Simulation summary

Compound & Symmetry & Case & Functional & Remark & Ionization potential (IP) [eV] & experiment \\
\hline
SiGeO$_{4}$ & #65 & (010)-oriented surface, 15.5 Å film & PBEsol & - & 7.73 & - \\
anatase-type tin dioxide & - & (001)-oriented surface, 15.6 Å film & HSE06 & doubtful: the step to a band edge, which was taken from another method's bands, may not hold here & 7.49 & SnO2 (rutile, P42/mnm): ionisation energy = 8.5 eV \\
SnHfO$_{4}$ & - & thin (010)-oriented layer, about 10 Å thick ({110} on the underlying tetragonal axes) & PBE & - & 6.95 & - \\
PbGeS$_{3}$ & - & neutral vacant lead site ($\mathrm{Va_{Pb}}$) in a sheet, 20-atom cell & revPBE+D3(BJ) & doubtful & 6.19 & - \\